First-principles data

[HISS] TaNiP [Pnma], (100) surface, film thickness 6.0 Å: computed band gap = 0.0 eV
[PBEsol] Tl2CdGeSe4 [I-42m], (001) surface, film thickness 6.7 Å: work function Φ = 5.4 eV
[r2SCAN+rVV10] Mg2YPd5 [I4/mmm], Sn substituting for Mg, 1 in 8 (remark: doubtful: it includes the strain energy of another functional's geometry): substitution energy = -0.1 eV
[PET-MAD-S 1.6 (machine-learned potential)] Ag2O3 [Fdd2]: V/N = 12 Å^3/atom [lab value: volume 12.36 Å³/atom (diffraction)]
[r2SCAN] Ti2RuAu [P4/mmm], (110) surface, film thickness 8.6 Å: N(E) within ~0.2 eV of E_F = 0.932 states/eV per atom
[MS1] TeO2 (tellurium(IV) oxide) [Ima2], (100) surface, film thickness 10.4 Å (remark: doubtful: the cells may differ in a second way, such as a distortion that only some of them made, so their differences needn't come from the stated change): CBM depth below vacuum = 4.1 eV
[DD-RSH-CAM] SnPt3S8 [P-3m1]: computed band gap = 1.4 eV
[HSE06] BaCaPt [P4/nmm], (100) surface, film thickness 9.4 Å: work function Φ = 2.5 eV
[r2SCAN+SOC] TiHfCN [Pmm2]: N(E) within ~0.4 eV of E_F = 0.272 states/eV per atom
[r2SCAN+rVV10] Na2AuCoO4 [Amm2] (remark: not the ground state): computed max. energy gap near E_F = 1.150 eV, computed HOMO-LUMO energy gap ΔE_HL = 1.150 eV
[HSE06] Cs2ReFBr5 [I4mm], (100) surface, film thickness 7.5 Å (remark: not the ground state): valence band maximum below the vacuum level = 6.6 eV
[HISS+SOC] BaAl2S4 (barium aluminum sulfide) [P4/nbm], (100) surface, film thickness 11.5 Å (remark: doubtful: it includes the strain energy of another functional's geometry): surface energy γ = 0.3 J m⁻²